orthorhombic CdThSe3 in Cmcm by r2SCAN+rVV10 → density 7.57 g/cm³, energy above competing phases 24 meV/atom, cohesive energy 4.65 eV/atom
monoclinic ordered YGe0.5Si0.5 (012) in P21/m by DFT-r2SCAN → surface energy 1.09 J/m2
orthorhombic silver molybdate in Fddd by DFT-r2SCAN → volume 15.4 Å³/atom; vs experiment: Ag2MoO4 (Fd-3m): volume 14.45 Å³/atom (298 K, diffraction)
tetragonal silver gallium sulfide, face: (0 0 1) by r2SCAN+rVV10 → share of the equilibrium shape on {001} 0.0 %